## Co5Ni2 (C2/m)
r²SCAN results
remark: 65% if the elements aren't told apart
share of the equilibrium shape on its main form of face: 33 %

## tetragonal MnPd3Pt4 (I4/mmm)
r²SCAN results
density: 15.97 g/cm³
energy above competing phases: 7 meV/atom
cohesive energy: 5.05 eV/atom
states at Fermi level: 0.97 per eV per atom

## orthorhombic RbNb3O6(TeO3)2 (Pbcm)
the study of doping limits (r2SCAN, against HSE06's band edges) results
n-type doping limit below the conduction-band bottom: 0.77 eV

## monoclinic Sr2AuGe2 (C2/m), Ni at an interstitial site (Ni_i)
r²SCAN results
binding energy of one added Ni atom: -0.73 eV
volume that one added Ni atom takes up: 7.9 Å³
change of the cell's net moment with one Ni atom added: 0.00 μB

## InAlN2 (Pna21), (120) surface
r2SCAN+rVV10 results
surface energy: 2.08 J/m2

## rhombohedral Cd3Al2Se6 (R3)
r2SCAN+rVV10 results
magnetic moment: 0.00 μB/atom

## rhombohedral LaMn3Rh4O12 (R-3)
HSE results
volume: 10.5 Å³/atom

## orthorhombic EuMgPd (Pnma), B at an interstitial site (B_i)
r²SCAN results
binding energy of one added B atom: -1.38 eV
volume that one added B atom takes up: 10.4 Å³
change of the cell's net moment with one B atom added: 0.99 μB

## trigonal Ho3SnSe2 (P-3m1)
r2SCAN+rVV10 results
remark: 4f moments left out
magnetic moment: 0.00 μB/atom

## Pd2B (Pnnm), (110) surface
GGA-PBEsol results
work function: 4.50 eV

## Sr4CoO6 (R-3c), (01-11) surface, no spin
r2SCAN+rVV10 results
surface energy: 1.43 J/m2

## PbMn24Si7O32F16 (Cm)
r2SCAN+U results
shear modulus: 40 GPa
Young's modulus: 106 GPa

## tetragonal ScZrSb (I4/mmm), non-spin-polarized
r²SCAN results
volume: 23.1 Å³/atom

## orthorhombic scandium(III) selenide (Fddd)
r²SCAN results
volume: 24.2 Å³/atom

## orthorhombic Tl2CuNbS4 (Fddd)
HSE results
calculated least direct gap: 2.66 eV
calculated band gap with spin-orbit coupling: 2.40 eV

## monoclinic Ca2Pd2Sn (C2/c)
r2SCAN+rVV10 results
magnetic moment: 0.00 μB/atom

## monoclinic Bi2MoO6 (C2/m), (110) surface plane
HSE06, as a correction to r2SCAN+rVV10 results
remark: about 1.1 eV more on a face of like energy; the crystal distorts in a learned potential
ionisation energy by HSE06: 6.55 eV
electron affinity by HSE06: 4.04 eV

## orthorhombic LaNi2ZnAl4 (Immm)
r²SCAN results
volume: 16.9 Å³/atom

## orthorhombic BaAg2SnS4 (I222)
HSE results
calculated least direct gap: 1.94 eV
calculated band gap with spin-orbit coupling: 1.40 eV
measured: band gap = 1.77 eV (powder, UV-Vis-NIR diffuse reflectance)

## orthorhombic bismuth orthovanadate
G0W0 with spin-orbit coupling results
calculated band gap: 3.80 eV

## trigonal In2BiTe (P-3m1)
r²SCAN results
shear modulus: 11 GPa
Young's modulus: 29 GPa

## monoclinic Ag2CdSiSe3S (Cm), P dopant on a S site (P_S)
the study of a defect (r2SCAN+rVV10, along one configuration coordinate) results
width of the defect's emission band at half its height, at 300 K: 0.26 eV
defect's Huang-Rhys factor: 8.3

## trigonal Ti3NbAl2C2 (P3m1)
DFT-LDA results
magnetic moment: 0.00 μB/atom

## MoRuP (Pnma), (012) surface
r²SCAN results
work function: 4.34 eV

## cubic BaOsGa3 (Pm-3m)
GGA-PBEsol results
density: 7.96 g/cm³
energy above competing phases: 0 meV/atom
states at Fermi level: 0.40 per eV per atom

## tetragonal CuCd2GaTe4 (I-42m), (110) surface plane
band alignment (HSE06, as a correction to r2SCAN+rVV10) results
margin for making hydrogen at pH 7 by HSE06: -0.06 eV
margin for making oxygen at pH 7 by HSE06: 0.16 eV
limiting margin for splitting neutral water by HSE06 at the most stable face: -0.06 eV

## hexagonal InZr3N2 (P6_3/mmc), neutral N vacancy (V_N), N-rich
r²SCAN results
formation energy: 3.74 eV

## CdZn3Te4 (I-42m)
DD-r2SCANH with spin-orbit coupling results
excess of the least direct gap over the band gap by DD-r2SCANH: 0.00 eV

## orthorhombic Mn3Co2RhAs3 (Amm2)
r²SCAN results
largest atomic moment: 3.80 μB
magnetisation: 0.91 T
size of the spin polarisation at Fermi level: 22 %
lead of parallel spins over the best other order: 14 meV per magnetic atom

## orthorhombic silver tetrathiophosphate (Pmn2_1)
r2SCAN+rVV10 results
density: 4.80 g/cm³
energy above competing phases: -16 meV/atom
cohesive energy: 3.42 eV/atom

## Th2CN (R-3m), (10-17) surface
r²SCAN results
work function: 2.22 eV

## Ti3BiTe (P21/m)
r²SCAN results
formation energy: -0.46 eV/atom